crystal  symmetry  case  lab value  theory  result
La₃SnB  Pm-3m  -  -  r2SCAN+rVV10  mass per unit volume 6.09 g/cm³; E_hull (compound itself excluded from the hull) 169 meV per atom; cohesive energy E_c 4.94 eV/atom; DOS at E_F 0.35 per eV per atom
Cu₂SiSe₃  C2  -  -  HSE06  calculated minimum direct band gap 1.30 eV
LiAgI₂  I4₁/amd  -  -  r2SCAN+rVV10  volume 28 Å³/atom
AlN: AlN with 1 C and 2 O added, and 2 N removed, structure aca7c9  -  -  -  r²SCAN  energy relative to the initial configuration -1.62 eV
LiPaO₃  Pm-3m  -  -  r²SCAN  bulk modulus K 144 GPa
CAN-type SiGeO4 with 9 CF2 bridges  -  -  -  PBE perturbation theory for the electronic part and Born charges, with r2SCAN-D4 force constants  relative static permittivity ε_r(0) 3.80
TaVO₅  P4/n  ion: Li, by: interstitial, directions: 3  -  r2SCAN (on a learned potential's structures, which DFT didn't relax again where its forces were small, with any size correction from that potential's own relaxations)  E_m (Li_i, 3D) 0.60 eV
Mg₂PtTe  R-3m  -  -  r2SCAN+rVV10  net magnetic moment μ 0.0 μB per atom
CaThGe3  Immm  -  -  r²SCAN  mass per unit volume 6.82 g/cm³; E_hull (compound itself excluded from the hull) 7 meV per atom; cohesive energy E_c 4.63 eV/atom; DOS at E_F 0.19 per eV per atom
ZnAl2Te4  I-42m  (001) surface  -  HSE06, with the vacuum from r2SCAN+rVV10  ionisation energy calculated with HSE06 5.39 eV; E_vac − E_CBM (HSE06, most stable face) 3.33 eV
chalcopyrite silver gallium ditelluride  -  -  volume 29.51 Å³/atom (diffraction)  r2SCAN+rVV10  volume 30 Å³/atom
Si: the Si(001) surface with 1 B and 3 Ge added, and 1 Si removed, structure f226e4  -  -  -  Ours   (PBEsol)  energy relative to the initial configuration 0.95 eV
sulvanite-type copper tantalum sulfide  -  -  -  the study of doping limits (r2SCAN, against HSE06's band edges)  Fermi-level limit for hole doping, measured upward from the top of the valence band -0.20 eV; n-type pinning energy below the CBM 0.96 eV
GaAlS₃  Pnma  -  -  r2SCAN+D4  net magnetic moment μ 0.0 μB per atom
Mg(OH)2  R-3m  -  -  HSE06  calculated electronic band gap 6.1 eV
Tm2Mo2C3  C2/m  -  -  r²SCAN  mass per unit volume 9.37 g/cm³; E_hull (compound itself excluded from the hull) 36 meV per atom; DOS at E_F 0.33 per eV per atom